crystal	space group	measured	functional	result
melilite-type Ba<sub>2</sub>CuGe<sub>2</sub>O<sub>7</sub>	-	C66 = 33.56 GPa (single crystal, 1.4 K, ultrasonic pulse-echo)	r²SCAN and HSE06	elastic tensor component C<sub>11</sub> 142 GPa; elastic tensor component C<sub>12</sub> 71.4 GPa; elastic tensor component C<sub>13</sub> 55.8 GPa; elastic tensor component C<sub>33</sub> 108 GPa; elastic tensor component C<sub>44</sub> 30.5 GPa; elastic tensor component C<sub>66</sub> 45.9 GPa
crawfordite (Na<sub>3</sub>Sr(CO<sub>3</sub>)(PO<sub>4</sub>))	-	-	r2SCAN	elastic tensor component C<sub>44</sub> 21.4 GPa; elastic tensor component C<sub>55</sub> 25.7 GPa; elastic tensor component C<sub>66</sub> 10.9 GPa; elastic tensor component C<sub>15</sub> -4.9 GPa; elastic tensor component C<sub>25</sub> 3.5 GPa; elastic tensor component C<sub>35</sub> -2.5 GPa
Ga<sub>3</sub>PSe<sub>3</sub>	No. 31	-	r2SCAN	elastic tensor component C<sub>11</sub> 115 GPa; elastic tensor component C<sub>12</sub> 8.9 GPa; elastic tensor component C<sub>13</sub> 29.2 GPa; elastic tensor component C<sub>22</sub> 90.9 GPa; elastic tensor component C<sub>23</sub> 28.2 GPa; elastic tensor component C<sub>33</sub> 71.0 GPa
MgIn<sub>2</sub>Te<sub>4</sub>	No. 111	-	r²SCAN+rVV10 and r²SCAN	elastic tensor component C<sub>11</sub> 44.0 GPa; elastic tensor component C<sub>12</sub> 28.7 GPa; elastic tensor component C<sub>13</sub> 22.5 GPa; elastic tensor component C<sub>33</sub> 37.8 GPa; elastic tensor component C<sub>44</sub> 19.8 GPa; elastic tensor component C<sub>66</sub> 24.6 GPa
Ge<sub>2</sub>O<sub>3</sub>(SO<sub>4</sub>)	No. 31	-	r²SCAN+rVV10 and r²SCAN	elastic tensor component C<sub>44</sub> 5.7 GPa; elastic tensor component C<sub>55</sub> 28.6 GPa; elastic tensor component C<sub>66</sub> 9.3 GPa
Ca<sub>4</sub>EuO(BO<sub>3</sub>)<sub>3</sub>	No. 8	-	r²SCAN and HSE06	elastic tensor component C<sub>46</sub> 3.8 GPa
La<sub>4</sub>NS<sub>3</sub>Cl<sub>3</sub>	No. 186	-	r2SCAN	elastic tensor component C<sub>11</sub> 91.9 GPa; elastic tensor component C<sub>12</sub> 50.8 GPa; elastic tensor component C<sub>13</sub> 35.8 GPa; elastic tensor component C<sub>33</sub> 112 GPa; elastic tensor component C<sub>44</sub> 18.1 GPa
MgZn3Te4	I-42m	-	r²SCAN+rVV10 and r²SCAN	elastic tensor component C<sub>11</sub> 66.1 GPa; elastic tensor component C<sub>12</sub> 39.5 GPa; elastic tensor component C<sub>13</sub> 39.7 GPa; elastic tensor component C<sub>33</sub> 65.9 GPa; elastic tensor component C<sub>44</sub> 28.2 GPa; elastic tensor component C<sub>66</sub> 28.2 GPa
BeZnSi2As4	I-4	-	r2SCAN	elastic tensor component C<sub>16</sub> 0.6 GPa
β-Li<sub>3</sub>PO<sub>4</sub>	No. 31	-	r2SCAN	elastic tensor component C<sub>11</sub> 134 GPa; elastic tensor component C<sub>12</sub> 57.5 GPa; elastic tensor component C<sub>13</sub> 44.3 GPa; elastic tensor component C<sub>22</sub> 139 GPa; elastic tensor component C<sub>23</sub> 37.0 GPa; elastic tensor component C<sub>33</sub> 145 GPa
BaZnB2O5	C2	-	r2SCAN	elastic tensor component C<sub>46</sub> -2.1 GPa
K<sub>3</sub>B<sub>6</sub>O<sub>10</sub>Cl	No. 160	-	r2SCAN	elastic tensor component C<sub>11</sub> 132 GPa; elastic tensor component C<sub>12</sub> 27.4 GPa; elastic tensor component C<sub>13</sub> 40.3 GPa; elastic tensor component C<sub>33</sub> 60.6 GPa; elastic tensor component C<sub>44</sub> 41.9 GPa; elastic tensor component C<sub>14</sub> 18.4 GPa
stannite Ag<sub>2</sub>CdSnS<sub>4</sub>	-	-	r²SCAN+rVV10 and r²SCAN	elastic tensor component C<sub>11</sub> 69.9 GPa; elastic tensor component C<sub>12</sub> 57.8 GPa; elastic tensor component C<sub>13</sub> 55.6 GPa; elastic tensor component C<sub>33</sub> 74.8 GPa; elastic tensor component C<sub>44</sub> 16.4 GPa; elastic tensor component C<sub>66</sub> 22.4 GPa
CuP<sub>3</sub>O<sub>9</sub>	No. 9	-	r²SCAN and HSE06	elastic tensor component C<sub>46</sub> 3.8 GPa
C<sub>2</sub>H<sub>2</sub>O<sub>4</sub>Pb	No. 19	-	r²SCAN+rVV10 and r²SCAN	elastic tensor component C<sub>11</sub> 64.8 GPa; elastic tensor component C<sub>12</sub> 33.3 GPa; elastic tensor component C<sub>13</sub> 28.5 GPa; elastic tensor component C<sub>22</sub> 55.2 GPa; elastic tensor component C<sub>23</sub> 35.9 GPa; elastic tensor component C<sub>33</sub> 54.0 GPa
cubic CdS	No. 216	-	r2SCAN	elastic tensor component C<sub>11</sub> 72.9 GPa; elastic tensor component C<sub>12</sub> 54.6 GPa; elastic tensor component C<sub>44</sub> 25.8 GPa
Mg<sub>2</sub>CdO<sub>3</sub>	No. 9	-	r2SCAN	elastic tensor component C<sub>11</sub> 191 GPa; elastic tensor component C<sub>12</sub> 94.8 GPa; elastic tensor component C<sub>13</sub> 72.7 GPa; elastic tensor component C<sub>22</sub> 190 GPa; elastic tensor component C<sub>23</sub> 76.3 GPa; elastic tensor component C<sub>33</sub> 196 GPa
BiCrAsO<sub>6</sub>	No. 5	-	r²SCAN+U and HSE06	elastic tensor component C<sub>46</sub> -41.9 GPa
Al<sub>5</sub>C<sub>3</sub>N	No. 186	-	r2SCAN	elastic tensor component C<sub>11</sub> 354 GPa; elastic tensor component C<sub>12</sub> 120 GPa; elastic tensor component C<sub>13</sub> 61.4 GPa; elastic tensor component C<sub>33</sub> 394 GPa; elastic tensor component C<sub>44</sub> 111 GPa
Te<sub>2</sub>SeO<sub>7</sub>	No. 31	-	r²SCAN+rVV10 and r²SCAN	elastic tensor component C<sub>44</sub> 31.5 GPa; elastic tensor component C<sub>55</sub> 22.6 GPa; elastic tensor component C<sub>66</sub> 24.5 GPa
HfTe<sub>5</sub>	No. 8	-	r²SCAN+rVV10 and r²SCAN	elastic tensor component C<sub>11</sub> 55.2 GPa; elastic tensor component C<sub>12</sub> 17.0 GPa; elastic tensor component C<sub>13</sub> 3.8 GPa; elastic tensor component C<sub>22</sub> 88.2 GPa; elastic tensor component C<sub>23</sub> 9.1 GPa; elastic tensor component C<sub>33</sub> 29.9 GPa
Ag2SnGeS4	Pmn21	-	r2SCAN	elastic tensor component C<sub>44</sub> 5.0 GPa; elastic tensor component C<sub>55</sub> 14.9 GPa; elastic tensor component C<sub>66</sub> 10.5 GPa
Zn<sub>2</sub>FeSbO<sub>6</sub>	No. 146	-	r²SCAN+U and HSE06	elastic tensor component C<sub>15</sub> 3.1 GPa
Pb<sub>4</sub>Zr<sub>3</sub>TiO<sub>12</sub>	No. 6	-	r2SCAN	elastic tensor component C<sub>46</sub> 12.7 GPa
SnI<sub>2</sub>O<sub>6</sub>F<sub>2</sub>	No. 4	-	r²SCAN+rVV10 and r²SCAN	elastic tensor component C<sub>44</sub> 15.5 GPa; elastic tensor component C<sub>55</sub> 44.7 GPa; elastic tensor component C<sub>66</sub> 13.0 GPa; elastic tensor component C<sub>15</sub> -0.1 GPa; elastic tensor component C<sub>25</sub> -3.9 GPa; elastic tensor component C<sub>35</sub> 20.8 GPa
Hf<sub>2</sub>(PO<sub>4</sub>)<sub>2</sub>(SO<sub>4</sub>)	No. 9	-	r2SCAN	elastic tensor component C<sub>44</sub> 50.4 GPa; elastic tensor component C<sub>55</sub> 48.6 GPa; elastic tensor component C<sub>66</sub> 46.0 GPa; elastic tensor component C<sub>15</sub> -2.9 GPa; elastic tensor component C<sub>25</sub> -20.0 GPa; elastic tensor component C<sub>35</sub> -12.4 GPa
BaAg<sub>2</sub>HfS<sub>4</sub>	No. 23	-	r²SCAN+rVV10 and r²SCAN	elastic tensor component C<sub>11</sub> 84.3 GPa; elastic tensor component C<sub>12</sub> 38.2 GPa; elastic tensor component C<sub>13</sub> 31.6 GPa; elastic tensor component C<sub>22</sub> 57.0 GPa; elastic tensor component C<sub>23</sub> 26.1 GPa; elastic tensor component C<sub>33</sub> 62.6 GPa
BaMo2O5(SeO3)2	Cmc21	-	r2SCAN	elastic tensor component C<sub>11</sub> 147 GPa; elastic tensor component C<sub>12</sub> 49.6 GPa; elastic tensor component C<sub>13</sub> 50.2 GPa; elastic tensor component C<sub>22</sub> 64.7 GPa; elastic tensor component C<sub>23</sub> 29.3 GPa; elastic tensor component C<sub>33</sub> 68.5 GPa
Ge<sub>2</sub>SeS	No. 160	-	r²SCAN+rVV10 and r²SCAN	elastic tensor component C<sub>11</sub> 79.0 GPa; elastic tensor component C<sub>12</sub> 22.6 GPa; elastic tensor component C<sub>13</sub> 19.2 GPa; elastic tensor component C<sub>33</sub> 14.6 GPa; elastic tensor component C<sub>44</sub> 9.1 GPa; elastic tensor component C<sub>14</sub> -3.3 GPa
CaCoTeO<sub>6</sub>	No. 5	-	r²SCAN+U and HSE06	elastic tensor component C<sub>46</sub> -14.8 GPa
BaTi<sub>2</sub>O<sub>5</sub>	No. 5	-	r2SCAN	elastic tensor component C<sub>11</sub> 252 GPa; elastic tensor component C<sub>12</sub> 98.7 GPa; elastic tensor component C<sub>13</sub> 94.3 GPa; elastic tensor component C<sub>22</sub> 229 GPa; elastic tensor component C<sub>23</sub> 98.9 GPa; elastic tensor component C<sub>33</sub> 154 GPa
Li(H<sub>2</sub>SeO<sub>3</sub>)(HSeO<sub>3</sub>)	No. 7	-	r2SCAN	elastic tensor component C<sub>11</sub> 64.1 GPa; elastic tensor component C<sub>12</sub> 12.1 GPa; elastic tensor component C<sub>13</sub> 12.0 GPa; elastic tensor component C<sub>22</sub> 44.7 GPa; elastic tensor component C<sub>23</sub> 23.5 GPa; elastic tensor component C<sub>33</sub> 65.9 GPa